Calculated properties

According to rev-vdW-DF2, half-Heusler LiZnP has a volume per atom of 15.8 Å3/atom. Experimentally, it has a volume of 16.08 Å³/atom (diffraction).
According to MACE-MPA-0 (machine-learned potential), Pb2SnSe3 [I4/mmm] has a volume per atom of 29.4 Å3/atom.
According to DFT-PBEsol, tetragonal Li<sub>2</sub>InGaTe<sub>4</sub> [No. 82] has a volume per atom of 30.9 Å3/atom.
According to DFT-PBE, rhombohedral AlNbC<sub>2</sub> [No. 166] has a volume per atom of 10.6 Å3/atom.
According to DFT-PBEsol, α-cristobalite SiO2 [P41212] (at 1.5 GPa) has a volume per atom of 13.5 Å3/atom. Measurements on SiO2 (P41212) at ambient pressure find a volume of 14.36 Å³/atom (301 K, diffraction).
At the DFT-r2SCAN level, cubic perovskite NaCaF<sub>3</sub> shows a volume per atom of 16.9 Å3/atom.
According to DFT-PBEsol, TaVMoC2 [R3m] has a volume per atom of 11.2 Å3/atom.
According to DFT-r2SCAN, trigonal Rb<sub>2</sub>PtGe<sub>2</sub> [No. 164] has a volume per atom of 42.0 Å3/atom.
According to DFT-PBEsol, cubic TaAg<sub>3</sub> [No. 221] has a volume per atom of 17.2 Å3/atom.
At the DFT-r2SCAN level, rock-salt TaC [Fm-3m] shows a volume per atom of 11.1 Å3/atom. Measurements on it find a volume of 11.04 Å³/atom (diffraction).
According to SCAN, cubic perovskite CsCaBr<sub>3</sub> has a volume per atom of 36.9 Å3/atom.
According to PET-OMAD-S (machine-learned potential), tetragonal ordered InP<sub>0.75</sub>As<sub>0.25</sub> [No. 115] has a volume per atom of 26.1 Å3/atom.
At the PET-OMat-S (machine-learned potential) level, β-LiAl [No. 227] (uniaxial [110] strain of -1%) shows a volume per atom of 15.8 Å3/atom.
According to DFT-PBEsol, trigonal MoSi<sub>3</sub>C<sub>4</sub> [No. 156] has a volume per atom of 10.9 Å3/atom.
According to DFT-PBE, argutite (GeO<sub>2</sub>) (biaxially strained by +3% in the (001) plane) has a volume per atom of 10.2 Å3/atom. As measured, unstrained GeO2 (P42/mnm) has a volume of 9.26 Å³/atom (diffraction).
At the MACE-MPA-0 (machine-learned potential) level, trigonal HfNbC<sub>2</sub> [No. 164] shows a volume per atom of 12.5 Å3/atom.
At the PET-OMAD-S (machine-learned potential) level, wurtzite InN (at 1.5 GPa) shows a volume per atom of 15.4 Å3/atom. Measurements on InN (P63mc) at ambient pressure find a volume of 15.39 Å³/atom (diffraction).
At the GFN1-xTB (tight binding) level, tetragonal Ga<sub>2</sub>InP<sub>3</sub> [No. 119] shows a volume per atom of 23.4 Å3/atom.
At the DFT-r2SCAN level, rhombohedral ordered In<sub>0.5</sub>Ga<sub>0.5</sub>N [No. 166] shows a volume per atom of 11.0 Å3/atom.
At the SCAN level, trigonal NbVSi [No. 156] shows a volume per atom of 15.8 Å3/atom.
At the PET-OMAD-S (machine-learned potential) level, orthorhombic CaSn [No. 63] shows a volume per atom of 29.3 Å3/atom.
According to DFT-r2SCAN, rhombohedral Al [No. 166] has a volume per atom of 23.3 Å3/atom. As measured, Al (Fm-3m) has a volume of 16.41 Å³/atom (diffraction).
At the DFT-PBE level, MgPd3 [I4/mmm] shows a volume per atom of 15.7 Å3/atom.
According to SCAN, cubic LiCo<sub>2</sub>Ge [No. 225] has a volume per atom of 10.5 Å3/atom. In the lab, it shows a volume of 11.41 Å³/atom (diffraction).